Compound, Space group, Case, Theory, Volume [Å³/atom], experiment
LiSr2Rh3, R-3m, -, PBEsol, 18.9, -
rhombohedral U₂AsP, "R3̄m, no. 166", -, PBE, 22.8, -
cubic PtCa₂, "Pa3̄, no. 205", -, PBE, 29.6, -
orthorhombic MnTlO₄, "Pnma, no. 62", -, r2SCAN, 15.6, -
LiBe2BS4, Pmn21, -, PBE, 14.8, -
SrMnSb2, Pnma, -, r²SCAN+rVV10, 28.0, -
rhombohedral Co₄SrCsO₇, "R3, no. 146", -, r²SCAN+U, 14.7, -
rhombohedral GaPt₃Pu₂, "R3̄m, no. 166", -, PBE, 19.1, -
NiAs-type VS, P63/mmc, -, PBE, 13.3, volume 14.21 Å³/atom (diffraction)
tetragonal Pt₂MgTm₂, "P4/mbm, no. 127", -, PBE, 21.6, -
hexagonal MnCN₂, "P6₃/mmc, no. 194", -, r2SCAN, 11.3, -
orthorhombic ZnLa₂O₄, "Cmce, no. 64", -, r2SCAN, 14.0, -
orthorhombic K₂Se₃, "P2₁2₁2, no. 18", no spin, r2SCAN, 30.7, K2Se3 (Cmc21): volume 30.89 Å³/atom (diffraction)
tetragonal Pt₂W₃Ta₁₁Se₂, "P4mm, no. 99", -, r²SCAN+rVV10, 17.5, -
NaHg2TaF6, Fm-3m, -, r2SCAN, 18.8, -
CsIrO4, Pnma, -, r2SCAN, 20.1, -
monoclinic Ta₂Hf₃Mg₂O₁₃, "C2/m, no. 12", -, PBE, 13.5, -
monoclinic Li₂Mn₃O₇B₂, "Cc, no. 9", -, r2SCAN, 10.4, -
monoclinic NbIBr₃, "C2/m, no. 12", -, r²SCAN+rVV10, 30.8, -
orthorhombic Sn₂CaF₆, "Pnnm, no. 58", -, PBE, 25.8, Sn2CaF6 (P-1): volume 16.73 Å³/atom (diffraction)
cubic PbSb, "Fm3̄m, no. 225", -, optB86b-vdW, 31.6, -
rhombohedral Zn₂Mg₂KAs₃, "R3̄m, no. 166", -, r²SCAN+rVV10, 23.0, -
La2MnVO6, P21/c, -, r2SCAN, 12.3, -
tetragonal BaTl₄SCl₄, "I4/m, no. 87", -, r2SCAN, 33.5, -
monoclinic PN₂H, "C2, no. 5", -, PBE, 14.5, -
orthorhombic Cu₅Ti₄B₆, "Cmmm, no. 65", -, PBE, 10.3, -
AcAuSn, F-43m, -, r2SCAN, 30.7, -
rhombohedral Sr₃O₂Cl₂, "R3̄m, no. 166", -, r²SCAN+rVV10, 22.1, -
orthorhombic AlMnTi, "Amm2, no. 38", -, r2SCAN, 15.2, -
Na3CoO3, P-1, -, PBE, 14.2, volume 13.78 Å³/atom (diffraction)
trigonal Lu₂LiPS₂, "P3̄m1, no. 164", -, r²SCAN+rVV10, 19.8, -
Tl3Mo3SbSe3, P63/m, -, r2SCAN, 26.8, -